- Sr3As2 (C2/m): B1WC calculated widest gap in the density of states around E_F 0.828 eV, calculated energy gap between occupied and unoccupied states 0.828 eV
- ordered Mg0.625Zn0.375O (P3m1): HSEsol calculated widest gap in the density of states around E_F 3.460 eV, calculated energy gap between occupied and unoccupied states 3.460 eV
- In2GaAl5As8 (Pm), Ge substituting for Al (site 5 of 5), 1 in 10: HSE06 calculated widest gap in the density of states around E_F 0.908 eV, calculated energy gap between occupied and unoccupied states 0.000 eV
- Zn8S5Se3 (R3m): HSE06 calculated widest gap in the density of states around E_F 2.554 eV, calculated energy gap between occupied and unoccupied states 2.554 eV
- ordered Hf0.4Zr0.6S1.4Se0.6, freestanding sheet: HSE06 calculated widest gap in the density of states around E_F 1.587 eV, calculated energy gap between occupied and unoccupied states 1.587 eV
- Mg6SiO8 (Fm-3m): LDA calculated widest gap in the density of states around E_F 4.988 eV, calculated energy gap between occupied and unoccupied states 4.988 eV
- Ba2In2O5 (C2/c), neutral Ba-site vacancy (site 2 of 2), 36-atom cell: r2SCANh calculated widest gap in the density of states around E_F 1.258 eV, calculated energy gap between occupied and unoccupied states 0.000 eV, net spin magnetic moment per cell 2 Bohr magnetons, max. atomic spin moment m_s 0.893 Bohr magnetons [observed: Ba2In2O5 (Ima2): optical gap 2.94 eV (at an unstated temperature, by diffuse reflectance spectroscopy, on a polycrystal)]
- AgAlS2 (P3m1), Co dopant on an Ag site, 1 in 9: DSH calculated widest gap in the density of states around E_F 2.169 eV, calculated energy gap between occupied and unoccupied states 2.169 eV, net spin magnetic moment per cell 2 Bohr magnetons, max. atomic spin moment m_s 1.980 Bohr magnetons [observed: undoped AgAlS2 (I-42d): band gap 3.13 eV (single crystal, room-temperature gap)]
- Sr2HfPbO6 (P21/c): PBEsol calculated widest gap in the density of states around E_F 2.354 eV, calculated energy gap between occupied and unoccupied states 2.354 eV
- BaV2O6 (C222): DD-RSH-CAM calculated widest gap in the density of states around E_F 6.164 eV, calculated energy gap between occupied and unoccupied states 6.164 eV
- ZnAlNO (Pca21): HSE06 calculated widest gap in the density of states around E_F 3.640 eV, calculated energy gap between occupied and unoccupied states 3.640 eV
- RaFeTeO6 (P312), neutral O-site vacancy, 27-atom cell: HISS calculated widest gap in the density of states around E_F 1.816 eV, calculated energy gap between occupied and unoccupied states 1.816 eV, net spin magnetic moment per cell 8 Bohr magnetons, max. atomic spin moment m_s 3.318 Bohr magnetons
- Ca2SiS4 (Ama2), neutral O interstitial, 28-atom cell: B1WC calculated widest gap in the density of states around E_F 3.796 eV, calculated energy gap between occupied and unoccupied states 3.796 eV
- Ge2TeS2 (Cc), In dopant on a Ge site (4-fold site), 1 in 12: HSE06 calculated widest gap in the density of states around E_F 1.762 eV, calculated energy gap between occupied and unoccupied states 0.000 eV
- ordered In0.25Al0.75As0.25Sb0.75 (P1), neutral antisite As on the Al sublattice (site 1 of 3), 32-atom cell: r2SCANh calculated widest gap in the density of states around E_F 0.733 eV, calculated energy gap between occupied and unoccupied states 0.733 eV
- MgZrO3 (R-3): HSE06 calculated widest gap in the density of states around E_F 6.307 eV, calculated energy gap between occupied and unoccupied states 6.307 eV